DFT results

With PBE0@PBE, we obtain for ordered Mg$_{0.5}$Zn$_{0.5}$O (space group P3m1) (+1% (0001) biaxial strain) a theoretical band gap of 4.1 eV. Experimentally, Mg0.5Zn0.5O (alloy, P63mc) has a band gap of 4.5 eV (film).

With PBE, we obtain for VNiF (space group R3m) (-2.25% (0001) biaxial strain) a theoretical band gap of 0.0 eV.

Calculations on GeSi$_{2}$O$_{6}$ (space group C2) with r²SCAN yield a theoretical band gap of 5.4 eV.

Calculations on PtNi$_{3}$Si$_{4}$ (space group Pm) (-1.6% (001) biaxial strain) with PBEsol yield a theoretical band gap of 0.0 eV.

With PBEsol, we obtain for alpha-germanium monosulfide a theoretical band gap of 0.7 eV. Experimentally, GeS (Pnma) has a band gap of 1.59 eV (single crystal, room-temperature absorption).

With PBE0, we obtain for Pb$_{3}$ZrTi$_{2}$O$_{9}$ (space group P4mm) a theoretical band gap of 3.9 eV.

Calculations on Zr$_{2}$Al$_{3}$C$_{4}$ (space group P6$_{3}$/mmc) ([0001]–[11$\bar{2}$0] shear strain: +4.5%) with WC yield a theoretical band gap of 0.0 eV.

Calculations on ordered Zr$_{0.5}$Ti$_{0.5}$O$_{2}$ (space group P$\bar{4}$m2) with GW (G0W0 from LDA) yield a theoretical band gap of 3.9 eV. When Zr0.5Ti0.5O2 (alloy, Pbcn) is measured, the band gap is 3.65 eV (diffuse reflectance at room temperature).

With PBE+D3(BJ), we obtain for Sn$_{3}$GeSi$_{2}$N$_{8}$ (space group Pm) (+2.4% (001) biaxial strain) a theoretical band gap of 1.3 eV.

Calculations on AlB2-type ScB2 (space group P6/mmm) (at 6 GPa) with PBEsol yield a theoretical band gap of 0.0 eV. In experiments on ScB2 (P6/mmm) at ambient pressure, the band gap is 0 eV (a metal, no gap).

Calculations on ordered Ge$_{0.5}$Si$_{0.5}$C (space group P$\bar{6}$m2) (-0.5% [0001] uniaxial strain) with HSE06@PBE yield a theoretical band gap of 2.1 eV.

Calculations on PbRuP2 (space group R3m) with revTPSS yield a theoretical band gap of 0.0 eV.